La2TaNb3Co4 (C222) was studied in DFT (PBEsol) (remark: without LO-TO splitting), where its highest Γ-point phonon frequency equals 264 cm^-1.
Within DFT (PBEsol), Ta2GeC (P63/mmc) (remark: without LO-TO splitting) is found to have a highest Γ-point phonon frequency of 659 cm^-1.
MgSe2 (R-3m) ((0001) biaxial strain, ε = +1.2%) was studied in DFT (PBEsol) (remark: without LO-TO splitting), where its highest Γ-point phonon frequency equals 274 cm^-1.
Within DFT (LDA), rock-salt MgSe (Fm-3m) (remark: without LO-TO splitting) is found to have a highest Γ-point phonon frequency of 196 cm^-1.
Within HSEsol, Ca3PN3 (P4/mmm) (in the unit cell of Ca3BN3) (remark: without LO-TO splitting) is found to have a highest Γ-point phonon frequency of 1197 cm^-1.
ScSb2Se2S2Br (C2/m) (+1% uniaxial strain along [010]) was studied in SevenNet-0+D3(BJ) (machine-learned potential) (remark: without LO-TO splitting), where its highest Γ-point phonon frequency equals 279 cm^-1.
HfMo2VC4 (P4/mmm) was studied in PET-MAD-S 1.6 (machine-learned potential) (remark: without LO-TO splitting), where its highest Γ-point phonon frequency equals 709 cm^-1.
Lu2InSn3O6 (C2/m) was studied in MACE-MPA-0 (machine-learned potential) (remark: without LO-TO splitting), where its highest Γ-point phonon frequency equals 453 cm^-1.
Within PET-OMAD-S (machine-learned potential), Ga4SnSb2S (I-42m) (remark: without LO-TO splitting) is found to have a highest Γ-point phonon frequency of 245 cm^-1.
Ni2VPO7 (Cm) was studied in hybrid DFT (HSE06) (remark: without LO-TO splitting), where its highest Γ-point phonon frequency equals 1095 cm^-1.
KLiCdO2 (P3m1) was studied in MACE-MPA-0 (machine-learned potential) (remark: without LO-TO splitting), where its highest Γ-point phonon frequency equals 474 cm^-1.
Within DFT (PBEsol), CuSc3As2Te2 (P-4m2) (remark: without LO-TO splitting) is found to have a highest Γ-point phonon frequency of 271 cm^-1.
MgZn3SSe3 (Cm) was studied in hybrid DFT (HSE06) (remark: without LO-TO splitting), where its highest Γ-point phonon frequency equals 336 cm^-1.
Ti2VSi3 (Amm2) was studied in DFT (PBEsol) (remark: without LO-TO splitting), where its highest Γ-point phonon frequency equals 411 cm^-1.
Ta2Pt (I4/mmm) was studied in DFT (r2SCAN) (remark: without LO-TO splitting), where its highest Γ-point phonon frequency equals 179 cm^-1.
Within DFT (r2SCAN), RbK3Zn2As2H2 (Pm) (under uniaxial strain of -2.4% in the [001] direction) (remark: without LO-TO splitting) is found to have a highest Γ-point phonon frequency of 1299 cm^-1.
BN (Fmm2) was studied in BEEF-vdW (remark: doubtful: it relaxed to a cell whose proportions differ from the given one's by over 8%; without LO-TO splitting), where its highest Γ-point phonon frequency equals 1334 cm^-1. Experiment gives BN (hexagonal, P63/mmc) a highest zone-centre phonon of 1370 cm⁻¹ (Lorentz oscillator parameters from literature infrared data).
Ru2Si (Fm-3m) (at 4 GPa) was studied in hybrid DFT (HSE06) (remark: without LO-TO splitting), where its highest Γ-point phonon frequency equals 414 cm^-1.
Sc3RuAg2 (P4/mmm) (+2% axial strain along [001] at fixed cross-section) was studied in DFT (r2SCAN) (remark: without LO-TO splitting), where its highest Γ-point phonon frequency equals 283 cm^-1.
Be2Cd3STe4 (R3m) was studied in PET-OMAD-S (machine-learned potential) (remark: without LO-TO splitting), where its highest Γ-point phonon frequency equals 496 cm^-1.
Within SevenNet-l3i5 (machine-learned potential), Zn2ZrO4 (Pbam) (remark: without LO-TO splitting) is found to have a highest Γ-point phonon frequency of 642 cm^-1.
zircon-type ScVO4 (at 2 GPa) was studied in DFT (PBEsol) (remark: without LO-TO splitting), where its highest Γ-point phonon frequency equals 934 cm^-1. As measured, ScVO4 (I41/amd) at ambient pressure has a highest zone-centre phonon of 914.2 cm⁻¹ (powder, Raman).
Within DFT (r2SCAN), Au3AsS4 (Pmn21) (remark: without LO-TO splitting) is found to have a highest Γ-point phonon frequency of 384 cm^-1.
NaLiAu2F8 (C2/m) ((001) biaxial strain, ε = +1.2%) was studied in PBE0 (remark: without LO-TO splitting), where its highest Γ-point phonon frequency equals 616 cm^-1.